Computed values

NaC (Immm, #71) by DFT-PBE => average volume per atom 18.1 Å³/atom; vs observed: volume = 18.05 Å³/atom (diffraction)
TiGeO4 (Cmmm, #65) by DFT-PBEsol => average volume per atom 9.9 Å³/atom
BiSbSeTe2 (R3m, #160) by PET-MAD-S 1.6+D3(BJ) (machine-learned potential) => average volume per atom 31.7 Å³/atom
Pb2HfTiO6 (P4/mmm, #123) by DFT-PBEsol => average volume per atom 12.9 Å³/atom
Pt3Ge2 (Cmcm) by PET-OMat-S (machine-learned potential) => average volume per atom 16.6 Å³/atom; vs observed: Pt3Ge2 (Pnma): volume = 15.83 Å³/atom (diffraction)
ordered Mg0.5Zn0.5O (R3m, #160) by SevenNet-l3i5 (machine-learned potential) => average volume per atom 12.3 Å³/atom
Sc3GaAlN5 (Cm, #8) by DFT-PBEsol => average volume per atom 10.3 Å³/atom
TaSiC2 (P6_3mc, #186) by DFT-PBEsol => average volume per atom 12.2 Å³/atom